First-principles data

- Ga4Te2SeS (P3m1), Hg replacing Ga (HgGa) (site 3 of 4), 6.25% Hg doping: optB88-vdW (remark: doubtful) total spin moment ms of the cell 0.267 Bohr magnetons, largest local spin magnetic moment μ_spin 0.016 Bohr magnetons
- PdSn4 (Ccce): GGA-PBE (remark: doubtful) DOS within ~0.4 eV of EF 0.448 states/eV per atom
- MgZnSiO4 (Imma): SevenNet-0 (machine-learned potential) formation energy from the elements -2.4 eV/atom
- TiMoTe4 (P-6m2): rev-vdW-DF2 DOS within ~0.4 eV of EF 0.424 states/eV per atom
- HfZrO4 (P21/m), (010) surface, 3.6 Å film: GGA-PBE EA 2.5 eV
- CsGaS2-mC16 (C2/c), neutral Cs vacancy, 32-atom cell, from the pure elements: PET-OMat-S+D3(BJ) (machine-learned potential) formation enthalpy 3.4 eV
- L10 NiFe (P4/mmm): rVV10 theoretical energy gap 0.0 eV
- Heusler TiFe2Sn (Fm-3m): GGA-PBEsol unit-cell parameter a 5.960 Å; vs lab value: a = 6.062 Å (polycrystal, 95.68% dense, 295 K, powder X-ray diffraction)
- Si5Ge3 (P-43m): GGA-PBEsol unit-cell parameter a 5.511 Å
- LiTiO2 (I4_1/amd), (0 0 1) face, 6.3 Å thick film: GGA-PBEsol surface formation energy 0.9 J m-2
- hafnium oxide (P4_2/nmc), (1 0 0) face, 12.6 Å thick film: GGA-PBE theoretical energy gap 3.5 eV; vs lab value: bulk HfO2 (amorphous): band gap = 5.7 eV (electron energy loss spectroscopy)
- TaSiC2 (R3m), (11-20) face, 8.0 Å thick film: GGA-PBE DOS within ~0.2 eV of EF 0.225 states/eV per atom
- TiCrCN (R3m), (11-20) face, 7.4 Å thick film: GGA-PBEsol (remark: not the ground state) surface formation energy 2.7 J m-2
- RuCuAl4 (R-3m), (11-20) surface, 4.1 Å film: GGA-PBEsol DOS within ~0.2 eV of EF 0.770 states/eV per atom
- RuRhAgAl (F-43m), (1 1 0) face, 6.6 Å thick film: r²SCAN work function Φ 4.8 eV
- WMoTe4 (Pmn2_1), sheet, 1 layer thick: PBE+D3(BJ) DOS within ~0.2 eV of EF 0.198 states/eV per atom
- AgAuPdSn (Pmn2_1), (1 0 0) face, 4.7 Å thick film: GGA-PBEsol work function Φ 4.6 eV
- rock-salt lead telluride: revTPSS average volume per atom 34 Å^3/atom; vs lab value: volume = 33.60 Å³/atom (diffraction)
- zinc silicon nitride (P3m1), (11-20) face, 4.6 Å thick film: HSE06@PBE EA 4.1 eV
- InGaPSb (Pm): LAK (remark: doubtful: it includes the strain energy of another functional's geometry) alloy formation enthalpy from the R3m parent compounds In2PSb and Ga2PSb 23.57 meV per atom
- ZnSnSb2 (I-42d): GGA-PBEsol theoretical energy gap 0.0 eV; vs lab value: band gap = 0.4 eV (chalcopyrite, 298 K)
- Ruddlesden–Popper Sr3Ti2O7 (I4/mmm), Ta replacing Ti (TaTi), site fraction 1/4: GGA-PBEsol unit-cell parameter a 3.931 Å, average nearest-neighbor distance at the 6-coordinate dopant site 1.979 Å, ΔV_atom/V_atom 2.416 %
- Ba3ZrSn2O9 (P-3m1), neutral Ba vacancy (site 2 of 2), 45-atom cell, from the pure elements: GGA-PBEsol formation enthalpy 9.0 eV
- Mo3VS8 (Pmm2): GFN1-xTB (tight binding) (remark: doubtful: it relaxed to a cell whose proportions differ from the given one's by over 8%) theoretical energy gap 0.0 eV
- WMoSe4 (C2/m), neutral W-on-Se antisite defect (WSe) (site 4 of 4), supercell size: 24 atoms: revTPSS theoretical maximum bandgap in the neighbourhood of the Fermi energy 0.583 eV, theoretical HOMO-LUMO gap 0.000 eV; vs lab value: Mo0.5W0.5Se2 (monolayer, P63/mmc): optical gap = 1.57 eV (monolayer, 300 K, photoluminescence)
- silver gallium telluride (I-42d): DFT-LDA second-order elastic constant C44 25.88 GPa, Poisson's ratio νH in the Hill approximation 0.353, vL (polycrystal) 3.671 km s⁻¹, speed of sound (shear waves, polycrystal) 1.750 km s⁻¹, ΘD (elastic) 190.3 K; vs lab value: longitudinal speed of sound = 2.99 km/s, Debye temperature = 212 K (chalcopyrite)
- TiPtGe2 (Pmn21): GGA-PBE DOS within ~0.2 eV of EF 0.408 states/eV per atom
- SnGe2C3 (Cc), P replacing C (PC) (site 2 of 3), site fraction 1/18: GGA-PBEsol (remark: doubtful) substitution energy 1.1 eV
- Mo6C5 (C2/m), (1 1 0) face, 8.9 Å thick film: r²SCAN (remark: doubtful: it includes the strain energy of another functional's geometry) surface formation energy 1.8 J m-2
- NbWS4 (P-6m2), Ta replacing Nb (TaNb), site fraction 1/4: GFN1-xTB (tight binding) DOS within ~0.4 eV of EF 0.468 states/eV per atom
- ScHO2 (Cmc2_1), N replacing O (NO) (3-fold site), 25% N doping: r2SCAN+D3(BJ) total spin moment ms of the cell 1 Bohr magnetons
- B1 rubidium fluoride, (0 0 1) face, 8.6 Å thick film: GGA-PBE theoretical Eg^dir 4.819 eV; vs lab value: bulk RbF (NaCl structure, Fm-3m): band gap = 10.3 eV